Calculated properties

formula; space group; lab value; method; computed bandgap energy [eV]
tetragonal Pb₃Br₂F₄; I4/mmm; -; r2SCAN+rVV10; 3.40
cubic TlNaCs₂F₆; Fm3̄m; -; hybrid DFT (HSE06); 5.52
trigonal TiBeN₂; P3̄m1; -; r2SCAN+rVV10; 2.68
half-Heusler NiLuSb; -; -; DFT (r2SCAN); 0.31
layered perovskite Ta₂SrK₂O₇; -; band gap = 3.8 eV (powder, diffuse reflectance); hybrid DFT (HSE06); 3.61
monoclinic RhTcTa₂As₂; P2₁/m; -; DFT (r2SCAN); 0.00
tetragonal aurous chloride; I4₁/amd; -; hybrid DFT (HSE06); 2.14
ilmenite AgSbO3; R-3; optical gap = 2.5 eV (at room temperature, by spectroscopic ellipsometry, on a pressed pellet); hybrid DFT (HSE06); 1.82